Relaxed structures from a DFT study of Ru on Ce's site in CeO2 (Fm-3m)

They can include metastable forms and reference structures, such as a clean host or a free molecule. Learned potentials proposed many of the starting structures, and made any amorphous part.

A periodic cell (Ce19O40Ru, charge -3, net moment 1 μB), relaxed in DD-RSH-CAM:
60
Lattice="-2.7188 5.4377 8.1565 8.1565 5.4377 2.7188 -8.1565 5.4377 -2.7188" pbc="T T T"
O -6.66 6.949 -1.193
Ce -2.781 2.791 -0.007
Ce -5.474 5.447 -0.025
Ce -0.01 5.434 0.005
Ce -2.755 8.111 -0.007
O -4.082 4.078 1.342
O -1.221 9.537 1.333
O -1.398 4.07 1.361
O 1.308 4.111 1.37
O -4.14 6.747 1.418
O -6.819 6.788 1.412
O -1.316 6.754 1.409
O 1.36 6.765 1.35
O -4.224 9.515 1.367
O 1.555 9.361 1.518
Ce 0.049 2.73 2.723
Ce -2.729 5.441 2.726
Ce 2.719 5.439 2.703
Ru 7.145 5.454 2.697
Ce 0.069 8.146 2.716
Ce -5.443 8.161 2.729
Ce -2.752 10.873 2.754
O -9.368 9.372 3.94
O -1.409 4.103 4.042
O 6.836 6.846 4.01
O 4.003 6.863 4.027
O 1.295 4.065 4.077
O -4.097 6.785 4.104
O -1.397 6.777 4.064
O 1.328 6.803 4.059
O -6.758 9.531 4.084
O -4.1 9.458 4.147
O -1.302 9.46 4.137
O 1.363 9.529 4.125
O -4.12 12.291 4.106
O -1.318 12.287 4.13
Ce -2.658 8.143 5.45
Ce 2.713 8.151 5.442
Ce -5.413 10.877 5.426
Ce -0.007 10.871 5.444
Ce -2.653 13.597 5.441
Ce -0.048 5.436 5.474
O -1.238 6.915 6.684
O -6.803 12.162 6.719
O -4.11 6.805 6.785
O 1.388 6.789 6.77
O -6.723 9.52 6.784
O -4.057 9.497 6.829
O -1.37 9.538 6.825
O 1.347 9.519 6.783
O 4.038 9.528 6.772
O -4.003 12.199 6.763
O -1.345 12.2 6.821
O 1.358 12.225 6.8
Ce 2.648 10.875 8.094
Ce -0.045 8.1 8.161
Ce -0.028 13.633 8.161
O 1.279 9.563 9.449
O 4.112 9.587 9.448
O 1.343 12.253 9.493

A periodic cell (Ce19O40Ru, charge -4), relaxed in DD-RSH-CAM:
60
Lattice="-2.7188 5.4377 8.1565 8.1565 5.4377 2.7188 -8.1565 5.4377 -2.7188" pbc="T T T"
O -6.629 6.935 -1.19
Ce -2.705 2.712 0.04
Ce -5.457 5.437 -0.026
Ce -2.705 8.163 0.04
O -4.077 4.07 1.333
O -1.365 4.108 1.314
O -4.077 6.805 1.333
O -1.364 6.767 1.314
O 1.331 4.104 1.365
O 4.035 4.075 1.399
O -6.802 6.784 1.433
O 1.331 6.769 1.365
O 4.035 6.8 1.399
O -4.146 9.527 1.361
O -1.522 9.373 1.531
O 1.528 9.376 1.529
Ce -0.005 2.671 2.688
Ce -2.715 5.437 2.735
Ce 2.687 5.437 2.728
Ce -5.459 8.169 2.723
Ce -0.006 8.204 2.688
Ce -2.684 10.875 2.715
O -1.353 4.051 3.977
O -4.107 6.818 3.986
O -1.352 6.823 3.978
O -9.414 9.425 4.025
O 1.333 4.071 4.081
O 1.334 6.804 4.081
O 4.01 6.785 4.081
O -6.758 9.515 4.082
O -4.061 9.513 4.074
O -1.332 9.535 4.147
O -4.061 12.237 4.073
O -1.332 12.214 4.147
O 6.634 6.94 4.25
O 1.354 9.528 4.152
Ce -0.073 5.437 5.435
Ce -2.709 8.092 5.444
Ce 2.697 8.143 5.442
Ce -5.403 10.875 5.437
Ce -2.71 13.659 5.444
Ce -0.005 10.875 5.49
Ru -2.717 5.437 6.723
O -1.257 6.887 6.743
O 4.049 9.495 6.706
O 1.398 6.797 6.802
O -4.177 6.886 6.751
O -6.733 9.531 6.777
O -4.049 9.532 6.787
O -1.342 9.529 6.842
O 1.367 9.509 6.841
O -6.733 12.22 6.777
O -4.05 12.219 6.787
O -1.342 12.221 6.841
O 1.366 12.241 6.842
Ce -2.722 10.875 8.144
Ce 0 8.146 8.213
Ce 2.784 10.875 8.163
Ce 0 13.604 8.213
O 3.979 9.426 9.469

A periodic cell (Ce19O40Ru, charge -4), relaxed in HSE06:
60
Lattice="-2.7188 5.4377 8.1565 8.1565 5.4377 2.7188 -8.1565 5.4377 -2.7188" pbc="T T T"
O -6.642 6.926 -1.197
Ce -2.707 2.709 0.038
Ce -5.456 5.437 -0.024
Ce -2.707 8.166 0.038
O -4.078 4.069 1.336
O -1.363 4.107 1.318
O -4.078 6.806 1.337
O -1.363 6.768 1.318
O 1.334 4.105 1.362
O 4.039 4.074 1.394
O -6.799 6.782 1.428
O 1.334 6.769 1.363
O 4.039 6.801 1.394
O -4.138 9.528 1.359
O -1.509 9.382 1.52
O 1.515 9.385 1.522
Ce -0.004 2.672 2.692
Ce -2.718 5.437 2.732
Ce 2.693 5.437 2.726
Ce -5.456 8.166 2.72
Ce -0.005 8.203 2.692
Ce -2.684 10.875 2.709
O -1.353 4.055 3.987
O -4.107 6.815 3.997
O -1.353 6.819 3.987
O -9.434 9.444 4.048
O 1.342 4.068 4.076
O 1.342 6.806 4.076
O 4.018 6.784 4.078
O -6.763 9.516 4.08
O -4.065 9.515 4.069
O -1.331 9.536 4.142
O 1.357 9.53 4.147
O -4.065 12.235 4.068
O -1.33 12.214 4.142
O 6.646 6.931 4.239
Ce -0.05 5.437 5.431
Ce -2.709 8.111 5.437
Ce 2.7 8.146 5.439
Ce -5.41 10.875 5.433
Ce -2.71 13.639 5.437
Ce -0.001 10.875 5.483
O 4.05 9.497 6.716
Ru -2.717 5.437 6.752
O 1.393 6.796 6.8
O -4.157 6.868 6.771
O -1.277 6.868 6.767
O -6.737 9.53 6.778
O -4.056 9.53 6.786
O -1.346 9.526 6.837
O 1.361 9.505 6.833
O -6.737 12.221 6.777
O -4.056 12.22 6.787
O -1.346 12.223 6.837
O 1.36 12.244 6.834
Ce -2.722 10.875 8.145
Ce 0 8.143 8.21
Ce 2.76 10.875 8.16
Ce 0 13.607 8.21
O 3.999 9.444 9.489

A periodic cell (Ce19O40Ru, charge -4), relaxed in HSE06:
60
Lattice="-2.7188 5.4377 8.1565 8.1565 5.4377 2.7188 -8.1565 5.4377 -2.7188" pbc="T T T"
O -6.652 6.922 -1.209
Ce -2.709 2.715 0.047
Ce -5.463 5.437 -0.027
Ce -2.708 8.16 0.047
O -4.076 4.072 1.344
O -1.369 4.112 1.316
O 1.322 4.107 1.331
O -4.076 6.803 1.345
O -1.369 6.763 1.316
O 1.322 6.767 1.331
O 4.011 4.038 1.413
O -6.795 6.773 1.405
O 4.012 6.837 1.413
O -4.105 9.53 1.367
O -1.492 9.383 1.516
O 1.505 9.39 1.511
Ce 0.002 2.672 2.682
Ce -2.715 5.437 2.723
Ce 2.702 5.437 2.715
Ce -5.444 8.155 2.716
Ce 0.001 8.203 2.682
Ce -2.677 10.875 2.698
O -1.384 4.031 3.995
O 1.403 4.028 4.019
O -4.077 6.838 4.012
O -1.384 6.843 3.996
O 1.404 6.846 4.018
O 4.051 6.782 4.086
O -9.498 9.449 4.103
O -6.725 9.491 4.103
O -4.043 9.519 4.072
O -1.333 9.534 4.137
O 1.36 9.539 4.125
O -4.043 12.23 4.072
O -1.332 12.215 4.137
O 6.664 6.93 4.235
Ce 0.045 5.437 5.397
Ce -2.711 8.157 5.415
Ce 2.712 8.157 5.435
Ce -5.417 10.875 5.437
Ce -2.711 13.593 5.415
Ce -0.006 10.875 5.464
O 4.08 9.474 6.731
O 1.431 6.821 6.822
O -4.093 6.869 6.833
O -1.342 6.863 6.821
O -6.746 9.537 6.79
O -4.068 9.524 6.773
O -1.381 9.521 6.812
O 1.297 9.474 6.779
O -6.745 12.213 6.789
O -4.068 12.227 6.774
O -1.382 12.228 6.811
O 1.296 12.275 6.779
Ru -2.721 5.437 6.957
Ce -2.725 10.875 8.132
Ce 2.67 10.875 8.134
Ce -0.012 8.138 8.21
Ce -0.012 13.611 8.21
O 4.064 9.443 9.551

A periodic cell (Ce19O40Ru, charge -4), relaxed in DD-RSH-CAM:
60
Lattice="-2.7188 5.4377 8.1565 8.1565 5.4377 2.7188 -8.1565 5.4377 -2.7188" pbc="T T T"
O -6.644 6.928 -1.201
Ce -2.704 2.713 0.05
Ce -5.462 5.437 -0.029
Ce -2.704 8.162 0.05
O -4.076 4.07 1.342
O -1.37 4.113 1.31
O 1.318 4.108 1.326
O -4.075 6.805 1.342
O -1.369 6.762 1.31
O 1.318 6.766 1.326
O 4.002 4.031 1.426
O -6.796 6.771 1.405
O 4.002 6.844 1.425
O -4.105 9.533 1.373
O -1.498 9.374 1.528
O 1.514 9.383 1.519
Ce 0.003 2.67 2.678
Ce -2.713 5.437 2.719
Ce 2.701 5.437 2.717
Ce -5.446 8.154 2.717
Ce 0.002 8.204 2.678
Ce -2.678 10.875 2.698
O -1.393 4.029 3.985
O 1.411 4.022 4.007
O -4.072 6.842 4
O -1.392 6.846 3.986
O 1.411 6.853 4.007
O 4.051 6.779 4.092
O -9.497 9.44 4.102
O -6.713 9.488 4.112
O -4.035 9.519 4.076
O -1.331 9.534 4.14
O 1.36 9.541 4.125
O -4.035 12.231 4.076
O -1.331 12.216 4.14
O 6.657 6.939 4.247
Ce 0.056 5.437 5.394
Ce -2.711 8.16 5.411
Ce 2.71 8.159 5.436
Ce -5.417 10.875 5.444
Ce -2.711 13.59 5.41
Ce -0.004 10.875 5.466
O 4.084 9.47 6.72
O 1.442 6.824 6.832
O -4.093 6.879 6.833
O -1.341 6.873 6.82
O -6.746 9.54 6.79
O -4.068 9.525 6.772
O -1.386 9.524 6.809
O 1.288 9.467 6.769
O -6.745 12.211 6.789
O -4.069 12.226 6.772
O -1.386 12.226 6.808
O 1.287 12.283 6.769
Ru -2.719 5.438 6.985
Ce -2.724 10.875 8.129
Ce 2.655 10.875 8.132
Ce -0.016 8.134 8.21
Ce -0.017 13.615 8.21
O 4.064 9.434 9.551

A periodic cell (Ce19O40Ru, charge -3, atomic moments summing to 1 μB), relaxed in r2SCAN:
60
Lattice="-2.7188 5.4377 8.1565 8.1565 5.4377 2.7188 -8.1565 5.4377 -2.7188" pbc="T T T"
O -6.678 6.904 -1.217
Ce -2.707 2.713 0.04
Ce -5.464 5.44 -0.027
Ce -2.712 8.159 0.04
O -1.364 4.108 1.331
O -1.352 6.766 1.343
O 1.352 6.775 1.345
O -4.081 4.07 1.358
O 1.336 4.107 1.35
O 4.058 4.079 1.373
O -6.804 6.79 1.416
O -4.084 6.797 1.361
O 4.075 6.802 1.373
O -4.126 9.524 1.353
O -1.474 9.409 1.489
O 1.482 9.413 1.474
Ce -0.004 2.678 2.684
Ce -2.718 5.438 2.73
Ce 2.708 5.435 2.711
Ce -5.446 8.155 2.717
Ce -0.001 8.205 2.678
Ce -2.683 10.877 2.675
O -1.356 4.07 4.036
O 1.357 4.074 4.063
O -4.089 6.811 4.053
O -1.354 6.821 4.051
O 1.358 6.811 4.056
O 4.035 6.79 4.063
O -9.498 9.513 4.07
O -6.793 9.52 4.067
O -4.072 9.519 4.063
O -1.341 9.54 4.118
O 1.354 9.533 4.121
O -4.082 12.231 4.053
O -1.341 12.214 4.108
O 6.679 6.91 4.185
Ce 0.029 5.449 5.395
Ce -2.703 8.198 5.402
Ce 2.709 8.159 5.431
Ce -5.429 10.874 5.432
Ce -2.718 13.561 5.407
Ce 0.004 10.88 5.461
O -4.081 6.81 6.792
O -1.338 6.82 6.822
O 1.367 6.794 6.78
O -6.746 9.525 6.784
O -4.063 9.507 6.778
O -1.358 9.521 6.807
O 1.353 9.507 6.806
O 4.061 9.506 6.773
O -6.749 12.216 6.78
O -4.062 12.211 6.778
O -1.353 12.245 6.812
O 1.353 12.246 6.818
Ru -2.728 5.427 7.049
Ce -2.72 10.875 8.149
Ce 2.689 10.867 8.141
Ce -0.012 8.135 8.204
Ce -0.003 13.613 8.206
O 4.047 9.471 9.55
